DFT results

crystal & symmetry & lab value & theory & result \\
\hline
InKS & #62 & - & PBEsol & V/N 26.6 Å³ per atom \\
KF & Fm-3m & volume 19.11 Å³/atom (diffraction) & r2SCAN & V/N 18.8 Å³ per atom \\
KAsS$_{2}$ & #164 & - & LDA & hole effective mass (harmonic mean over directions) 0.823 m_0; isotropic shear modulus μ (Hill approximation) 30.54 GPa; aggregate Young's modulus Y (VRH) 77.03 GPa; elastic modulus C$_{11}$ 93.30 GPa; elastic modulus C$_{12}$ 34.36 GPa \\
rock-salt LiBr & #225 & Poisson's ratio 0.255 (NaCl structure, polycrystal, 298 K, Voigt-Reuss-Hill average of single-crystal constants, from single-crystal elastic constants), longitudinal speed of sound 3.622 km/s (NaCl structure, polycrystal, derived from elastic constants and density, VRH average), transverse speed of sound 2.07 km/s (at 298 K), Debye temperature 245 K & PBEsol & Hill-averaged Poisson ratio 0.230; longitudinal sound velocity v$_{l}$ (polycrystalline) 3.868 km s⁻¹; isotropic aggregate V$_{S}$ 2.292 km s⁻¹; elastic Debye temperature θ$_{D}$ 279.4 K \\